Calculated properties

At the v2-sregTM level, hexagonal YPtP (11-20) in P-6m2, #187 (12.2 Å thick layer) shows a N(E) within ~0.2 eV of E_F of 0.361 states/eV per atom.
According to DFT (PBEsol), tetragonal Sr2Ca3Bi2O2 in P-4m2, #115 has a calculated band-gap energy of 0.60 eV.
At the DFT (LDA) level, O at the F position (2-fold site) in tetragonal CaAg5F8 in I-4, #82 (1-in-16 replacement) shows a N(E) within ~0.4 eV of E_F of 0.382 states/eV per atom.
At the sX-LDA level, monoclinic CsCdInP2 in C2/m, #12 shows a calculated E_g (direct) of 0.851 eV.
At the DFT (LDA) level, hexagonal Ti4GaGeN2 in P-6m2, #187 (remark: doubtful: it includes the strain energy of another functional's geometry) shows a heat of formation of -1.51 eV per atom.
At the r2SCAN+rVV10 level, Bi at the Si position in C40 chromium disilicide in P6_222, #180 (1-in-18 replacement) shows a cell spin magnetic moment of 1 μB and a largest on-site spin moment of 0.333 μB.
According to optB88-vdW, Ge at the Al position in hexagonal AuAl in P-6m2, #187 (1-in-12 replacement) has a N(E) within ~0.4 eV of E_F of 0.285 states/eV per atom.
According to N12, monoclinic Au2AsPO8 in C2, #5 (remark: doubtful: it relaxed to a cell whose proportions differ from the given one's by over 8%) has a heat of formation of -1.03 eV per atom.
According to r2SCAN+rVV10, a (110) slab of monoclinic Si (silicon) in C2/m, #12 (H-terminated 10.8 Å slab) has a surface formation energy with respect to the bulk and H2 molecules of 0.171 J m⁻².
At the DFT (r2SCAN) level, tetragonal Cs2CdGeTe4 (100) in I-42m, #121 (18.0 Å thick layer) shows a CBM depth below vacuum of 4.05 eV.
At the r2SCAN+D3(BJ)-ATM level, InGeS3 in C2/m shows a heat of formation of -0.55 eV per atom.
According to hybrid DFT (HSE06), a neutral Cu interstitial in CuInTe2 in Pmn21 (32-atom cell) has a calculated energy gap between occupied and unoccupied states of 0.000 eV.
According to MS0, hexagonal ScPtGa in P-62m, #189 (remark: doubtful: it includes the strain energy of another functional's geometry) has a heat of formation of -1.18 eV per atom.
According to hybrid DFT (HSE06), rhombohedral La2NiTiO6 (11-20) in R-3, #148 (5.6 Å thick layer) (remark: not the ground state) has a valence band maximum below the vacuum level of 5.90 eV.
According to MACE-MPA-0 (machine-learned potential), monoclinic RbCuO2 in P2_1/m, #11 has an atomic volume of 20.1 A^3/atom. When RbCuO2 (Cmcm) is measured, the volume is 19.50 Å³/atom (diffraction).
According to PET-OMat-S (machine-learned potential), a neutral vacancy on the Tl sublattice in tetragonal AgTlI2 in I4/mcm, #140 (pure-element reservoirs, 32-atom supercell) has an E_form of 1.03 eV.
According to DFT (r2SCAN), Li at the Al position (site 2 of 2) in monoclinic Al4Zr2C5 in C2/m, #12 (1-in-12 replacement) has a N(E) within ~0.4 eV of E_F of 0.254 states/eV per atom.
According to evGW0@r2SCAN, MgAl2Se3S in Cm has a calculated band-gap energy of 3.95 eV.
According to hybrid DFT (HSE06), the (010) surface of Cu3O2F2 in P21/c (12.0 Å film) has a surface energy per unit area of 0.73 J m⁻².
At the DFT (PBEsol) level, cubic Sc2RhZn (110) in Fm-3m, #225 (11.5 Å thick layer) shows a vacuum work function of 3.69 eV.
According to HSEsol, a (100) surface slab of MoRu2Ni (approximately 8 Å in thickness, {11-20}-oriented with respect to the parent hexagonal axes) has a vacuum work function of 4.47 eV.
According to hybrid DFT (HSE06), a neutral vacancy on the As sublattice (next to 3 Al, 1 As and 1 In) in orthorhombic ordered In0.5Al0.5As in Amm2, #38 (pure-element reservoirs, 48-atom supercell) (remark: doubtful: it includes the strain energy of another functional's geometry) has an E_form of 0.76 eV.
At the DFT (PBEsol) level, rhombohedral ordered Cd0.8Zn0.2S0.8Se0.2 in R3m, #160 (remark: without LO-TO splitting) shows a highest Γ-point phonon frequency of 318 cm-1.
According to PET-OMAD-S (machine-learned potential), orthorhombic ordered Hf0.5Ti0.5Si2 (110) in F222, #22 (8.4 Å thick layer) has a surface energy per unit area of 2.24 J m⁻².